| Crystal | Space group | System | Functional | Remark | Result | lab value |
|---|---|---|---|---|---|---|
| HfC | P63/mmc | on the lattice of HfN | PBE | doubtful | mean Fermi velocity 4.632 10⁵ m/s | - |
| NiAs-type BiPt | - | - | SCAN | - | mean Fermi velocity 9.366 10⁵ m/s | - |
| NbRu2Ta | P4/mmm, tetragonal | +1.5% biaxial strain in the (100) plane | PBEsol | doubtful | mean Fermi velocity 3.827 10⁵ m/s; energy relative to the unstrained cell 8.750 meV/atom | - |
| HfMoN2 | P-3m1 | +1.5% uniaxial strain along [1-100] | r²SCAN | doubtful | mean Fermi velocity 3.494 10⁵ m/s | - |
| D03 Fe3Ge | - | - | r²SCAN | - | mean Fermi velocity 4.041 10⁵ m/s; spin polarisation near the Fermi level -43.06 %; largest spin moment on one atom 2.617 μB | Fe3Ge (Pm-3m): ordered moment = 2.2 μB (for Fe, by magnetisation measurements) |
| AlSc | Fd-3m, cubic | - | rSCAN | - | mean Fermi velocity 3.267 10⁵ m/s | - |
| AlTa | Cmmm, orthorhombic | - | PBEsol | doubtful | mean Fermi velocity 5.663 10⁵ m/s | - |
| L12 Al3Lu | - | -1% biaxial strain in the (001) plane | PBE | doubtful | mean Fermi velocity 6.986 10⁵ m/s | - |
| CaS3 | Pmm2, orthorhombic | - | PBEsol | - | mean Fermi velocity 13.45 10⁵ m/s | - |
| rock-salt AgF | Fm-3m, cubic | -1% biaxial strain in the (110) plane | LDA | - | mean Fermi velocity 2.257 10⁵ m/s; energy relative to the unstrained cell -0.211 meV/atom; mean in-plane stress, positive in tension 0.191 GPa | - |
| AlZn | Pmma | - | PBEsol | doubtful | mean Fermi velocity 12.62 10⁵ m/s | - |
| L11 AgSbTe2 | - | - | r²SCAN | doubtful | mean Fermi velocity 5.997 10⁵ m/s | - |